Computed values

At the r²SCAN level, the (010) surface of SrRhCd2 (Cmcm) shows a work function Φ of 2.38 eV.
According to AMSET without the carriers' screening of phonons (r²SCAN's bands fitted to HSE06's, with spin-orbit coupling), K3SbSe4 (R3c) has an electron mobility at 600 K (AMSET) of 4 cm2/V·s, a maximum n-type power factor at 600 K (AMSET) of 1.2 μW/(cm K²), an n-type Seebeck coefficient S (10¹⁹ cm⁻³, 600 K, AMSET) of -339 μV K⁻¹, a peak n-type ZT at 600 K with an assumed lattice thermal conductivity of 0.07, a second-best-axis μ_n at 600 K computed with AMSET of 4 cm2/V·s and an electron POP scattering rate at 600 K (undoped crystal) of 421.0 per ps.
At the r²SCAN+rVV10 level, the (10-14) surface of Sr2PCl (R-3m) shows a surface energy γ of 0.53 J m⁻².
According to r²SCAN, InO2Sn (#166) has a D_calc of 6.98 g cm⁻³, a decomposition energy (negative if stable) of 107 meV atom⁻¹, a crystal binding energy relative to isolated atoms of 4.24 eV atom⁻¹ and an electronic density of states at the Fermi level N(E_F) of 0.12 per eV per atom.
At the DD-r²SCANH with spin-orbit coupling level, CaHg2Se2S (Cmc21) shows an energy by which the lowest direct gap exceeds the band gap with the DD-r2SCANH functional of 0.00 eV.
At the AMSET without the carriers' screening of phonons (r²SCAN's bands fitted to HSE06's, with spin-orbit coupling) level, SnWO4 (Pnna) shows a POP share of the total electron scattering rate at 900 K (pure crystal) of 89 %, an n-type power factor anisotropy at 900 K (AMSET, best-axis peak over worst-axis value at the same doping) of 49.9, an n-type PF_max at 900 K (AMSET, best axis) of 6.2 μW/(cm K²), an electrical conductivity at an electron concentration of 10¹⁹ cm⁻³ and 900 K (AMSET) of 2 S/cm and an AMSET carrier mobility at an n-type doping level of 10¹⁹ cm⁻³ and T = 900 K of 1 cm2/V·s.
According to r²SCAN+rVV10, HgNaSr (#139) has a D_calc of 5.33 g cm⁻³, a decomposition energy (negative if stable) of 43 meV atom⁻¹, a crystal binding energy relative to isolated atoms of 1.62 eV atom⁻¹ and an electronic density of states at the Fermi level N(E_F) of 0.44 per eV per atom.
At the r²SCAN level, GaSn3Sr4 (#25) shows a total magnetic moment per atom of 0.00 μB per atom.
At the HSE level, Na6O4Zn (#186) shows a calculated E_g (direct) of 3.15 eV, a D_calc of 3.09 g cm⁻³ and a decomposition energy (negative if stable) of 0 meV atom⁻¹.
According to HISS, enargite AsCu3S4 has a calculated HISS band gap of 1.39 eV and a calculated excess of the smallest direct bandgap over the fundamental bandgap at the HISS level of 0.02 eV. When it is measured, the band gap is 1.28 eV (enargite).
At the MPB, on r²SCAN with the gap of HSE06 level, O5PbTi2 (#59) shows a minimum wavelength for anomalous GVD in a waveguide of 616 nm.
At the HSE06 with independent particles, at long wavelengths level, BaFeLaO4 (#107) shows a static birefringence Δn (HSE06, IPA) of 0.042 and a static refractive index (HSE06, independent-particle approximation) of 2.07.
According to r²SCAN+rVV10, the (11-20) surface of Al3AuHf2 (#166) has a work function Φ of 4.45 eV.
At the r²SCAN level, Ag3Hg2In3Te8 (#81) shows a D_calc of 6.30 g cm⁻³, a decomposition energy (negative if stable) of 2 meV atom⁻¹ and a crystal binding energy relative to isolated atoms of 2.51 eV atom⁻¹.
At the HSE level, bixbyite In2O3 (Ia-3) shows a V/N of 13.0 Å^3/atom. In experiments on In2O3 (Ia-3), the volume is 12.94 Å³/atom (diffraction).
According to HSE, Ag2CuSbS4 (I-42m) has a calculated VBM–CBM gap of 0.68 eV.
At the r²SCAN level, brizziite (sodium metaantimonate) shows a total magnetic moment per atom of 0.00 μB per atom.
At the r²SCAN+rVV10 level, ordered Mg0.5Cd0.5Te0.75Se0.25 (#8) shows a D_calc of 4.76 g cm⁻³, a decomposition energy (negative if stable) of 34 meV atom⁻¹ and a crystal binding energy relative to isolated atoms of 2.91 eV atom⁻¹.
According to r²SCAN, Ag2MgS4Sn (#111) has a r2SCAN Boltzmann-transport lattice thermal conductivity κ_l along the best-conducting direction at 300 K of 1.27 W/m-K.
According to HSE, In2OSc4 (#139) has a D_calc of 4.93 g cm⁻³ and a decomposition energy (negative if stable) of 55 meV atom⁻¹.
According to G0W0@r²SCAN, In3Pd2 (#164) has a G0W0 quasiparticle lifetime of electrons 2 eV above the Fermi level of 13.1 fs, an electron IMFP at 2 eV (G0W0) of 11.8 nm, an electron IMFP at 5 eV (G0W0) of 4.0 nm, a G0W0 quasiparticle lifetime of holes 2 eV below the Fermi level of 13.3 fs and a G0W0 hole inelastic mean free path at 2 eV of 6.6 nm.
According to r²SCAN+U, B2CaMnO5 (#14) has a V/N of 10.9 Å^3/atom. When it is measured, the volume is 10.90 Å³/atom (diffraction).
At the HSE level, Be2MgTe3 (#36) shows a calculated VBM–CBM gap of 3.14 eV.
At the r²SCAN level, magnesium monosulfide (#216) shows an ε_∞ of 3.76, a lowest Γ-point optical vibrational wavenumber of 338 1/cm and a maximum zone-center phonon frequency with LO-TO splitting of 435 1/cm. In experiments on MgS (rock salt, Fm-3m), the electronic permittivity is 5.1.